DFT results

According to GW (G0W0@HSE06), In2Al3N5 [R3m] (at 20 GPa) has a calculated band gap of 2.8 eV.
At the r²SCAN+D3(BJ) level, ThSe2Cl2 [C2/m] ((001)-plane biaxial strain: -1.5%) shows a longest distance from Cl to its first shell of neighbours of 2.813 Å and a strain normal to the (001) plane of 1.157 %.
At the r2SCAN level, Cu2V2TiTa3 [Pmm2] shows a formation energy of 0.1 eV/atom.
At the PBEsol level, cubic perovskite CsCaCl3 [Pm-3m] (remark: without LO-TO splitting) shows a highest zone-center phonon of 268 cm-1.
According to HSEsol, BiIn3ZnTe4 [P1] has a calculated band gap of 1.1 eV.
Measurements on unstrained CuSbS2 (orthorhombic chalcostibite, Pnma) find a smallest direct gap of 1.41 eV (powder, UV-VIS-NIR diffuse reflectance). According to HSE06, chalcostibite CuSbS2 [Pnma] (-2.4% biaxial strain in the (001) plane, other dimensions held) has a calculated smallest direct gap of 1.964 eV, an energy relative to the unstrained cell of 9.659 meV/atom and a mean in-plane stress, positive in tension of -3.301 GPa.
At the r²SCAN+rVV10 level, Y3PdAg2 [C2/m] shows a volume of 23 Å³/atom.
At the PET-OMAD-S (machine-learned potential) level, ZnY2Ge3 [P-6m2] shows a formation energy of -0.7 eV/atom.
At the PET-OMAD-S (machine-learned potential) level, MgBeSbH [P3m1] shows an elastic constant C44 of 20.37 GPa, a Poisson's ratio (Hill average) of 0.365, a longitudinal speed of sound in a polycrystal of 4.396 km/s, a transverse speed of sound in a polycrystal of 2.027 km/s and an elastic Debye temperature of 275.9 K.
At the PBE0 level, Ca2Zn3S4Se [I-4m2] (remark: without LO-TO splitting) shows a highest zone-center phonon of 353 cm-1.
According to HSE06, Zr3V3SiAs2 [P-62m] (on the lattice of Zr3Ti3SiAs2) has a magnetic moment of 0.6 μB/atom.
At the rVV10 level, CH3Cl [Cmc21] (remark: without LO-TO splitting) shows a highest zone-center phonon of 3095 cm-1.
According to SevenNet-0 (machine-learned potential), Zr2TiC [P-6m2] has an elastic constant C44 of 14.14 GPa, a Poisson's ratio (Hill average) of 0.372, a longitudinal speed of sound in a polycrystal of 4.913 km/s, a transverse speed of sound in a polycrystal of 2.217 km/s and an elastic Debye temperature of 286.1 K.
According to PBEsol, Fe4V3NbSb4 [P-43m] has a transverse speed of sound in a polycrystal of 2.824 km/s and an elastic Debye temperature of 374.5 K.
At the PBEsol level, Rh2NiCu4 [I4/mmm] (remark: without LO-TO splitting) shows a highest zone-center phonon of 319 cm-1.
At the HSE06 level, Ni2SrAs2 [I4/mmm] ((100)-plane biaxial strain: +3%) shows a volume of 18 Å³/atom.
According to optB88-vdW, AlB7N8 [P3m1] (+1% biaxial strain in the (0001) plane) has a calculated band gap of 3.6 eV.
At the MS2 level, GaZnSr [P63/mmc] shows a density of states within about 0.2 eV of the Fermi level of 0.729 states/eV per atom.
At the HSE06 level, CuAcTeO6 [P312] (+1.2% [11-20]/[0001] shear strain) shows a magnetic moment of 0.2 μB/atom.
According to PBEsol, In2AlGaSe6 [P1] has a transverse speed of sound in a polycrystal of 1.806 km/s and an elastic Debye temperature of 199.8 K.
According to PBEsol, Ba4As2HBr [R-3m] has a lowest optical phonon at the zone centre (negative if imaginary) of 36.33 cm⁻¹.
Measurements on CuInTe2 (I-42d) find a volume of 29.33 Å³/atom (diffraction). At the PET-OMAD-S (machine-learned potential) level, CuInTe2 [Cm] shows a volume of 30 Å³/atom.
At the r2SCAN level, KNaAl2Po3Te [C2] shows a formation energy of -0.7 eV/atom.
According to r2SCAN, LaCsTe2 [R3m] (uniaxially strained by +1.2% along [11-20]) has a volume of 44 Å³/atom.